DFT results

- ZrCo2Ge3 (I4/mmm): PET-OMat-S (machine-learned potential) bulk modulus 133 GPa
- ordered Sr2Al2.5Ga0.5 (Amm2): r²SCAN bulk modulus 37 GPa
- CoNi12Ag3 (P4/mmm): r²SCAN bulk modulus 185 GPa
- cubic CsPbBr3 (Pm-3m): PBEsol bulk modulus 22 GPa; vs measured: CsPbBr3 (orthorhombic perovskite, Pnma): bulk modulus = 17.5 GPa (300 K, high-pressure synchrotron powder XRD)
- CaSbO3 (C2/m): SevenNet-l3i5 (machine-learned potential) bulk modulus 125 GPa
- TiVGe2 (Pmm2): PET-OMAD-S (machine-learned potential) bulk modulus 143 GPa
- Zn3MnO4 (Pmmm): MACE-MPA-0 (machine-learned potential) bulk modulus 167 GPa
- InAl2P3 (Imm2), in the InAl2As3 lattice: r²SCAN bulk modulus 51 GPa
- Ag8Co (I4/mmm): PBEsol (remark: not the ground state) bulk modulus 122 GPa
- WCu7 (Fm-3m): r²SCAN bulk modulus 176 GPa
- Mg5RhZn (P4/mmm): r²SCAN bulk modulus 56 GPa
- Rh7Pt (Fmm2): PET-OMat-S (machine-learned potential) bulk modulus 253 GPa
- Bi2YS4I (C2/m): PET-MAD-S 1.6 (machine-learned potential) (remark: doubtful: it relaxed to a cell whose proportions differ from the given one's by over 8%) bulk modulus 28 GPa
- CaSc2In4 (I4/mmm): PBEsol bulk modulus 60 GPa
- LaInBi2 (P6/mmm): MACE-MPA-0 (machine-learned potential) bulk modulus 45 GPa
- ordered CaSi0.25Ge0.75 (Cm), in the Sr4SiGe3 lattice: r²SCAN bulk modulus 24 GPa